Computed values

GePb$_2$Pd$_3$ (R-3m) / SevenNet-0 (machine-learned potential) / heat of formation -0.27 eV per atom
LaCuOSe (P4/nmm), +2% uniaxial strain along [100], other dimensions held / DFT-HSE06 / calculated E$_g$ 2.64 eV [measured: unstrained LaCuOSe (P4/nmm): band gap = 2.82 eV]
rock-salt ZnO (Fm-3m), +1.6% biaxial strain in the (001) plane, other dimensions held / DFT-PBEsol (remark: without LO-TO splitting) / highest Γ-point phonon frequency 241 1/cm [measured: ZnO (P63mc): highest zone-centre phonon = 552 cm⁻¹ (the silent B1 mode, at 10 K, by inelastic neutron scattering, on a single crystal)]
Ni2Cu3Al5 (P4/mmm), +1.5% shear strain between [001] and [100] / PET-OMat-S (machine-learned potential) / E(ε) − E(0) 0.830 meV per atom / stress in shear 1.383 GPa
IrPd$_2$Rh (C2/m), -3% [001] uniaxial strain / DFT (LDA) / DOS near E$_F$ (about ±0.2 eV) 1.437 states/eV per atom / mean Fermi velocity ⟨v$_F$⟩ 3.442 10⁵ m/s
ordered Mg$_{0.25}$Cd$_{0.25}$Zn$_{0.5}$S (Pm) / DFT-PBEsol / cell volume per atom 21.4 Å3/atom
hexagonal perovskite rubidium nickel trichloride / B3LYP / largest on-site spin moment 1.635 μB [measured: ordered moment = 1.3 μB (for Ni, extrapolated to 0 K, neutron diffraction)]
Al$_5$As$_3$GaP$_3$ (Cm) / DFT-PBE / unit-cell parameter a 20.64 angstrom / unit-cell parameter b 3.973 angstrom / unit cell dimension c 6.881 angstrom / crystallographic density D$_x$ 3.261 g/cm3 / average nearest-neighbor distance ⟨d$_{NN}$⟩ 2.411 angstrom / angle β between the conventional lattice vectors a and c 109.5 degrees
MgSe$_3$Ti (P4mm) / vdW-DF-C09 / cell volume per atom 27.1 Å3/atom
BaCClNS (P2$_1$/m) / DFT-PBE / average electron effective mass 1.31 m_0
Sc5YN6 (C2/m) / DFT-PBEsol / cell volume per atom 11.7 Å3/atom
ordered Mg$_{0.5}$Zn$_{0.5}$Te (R3m) / AM05 / heat of formation -0.52 eV per atom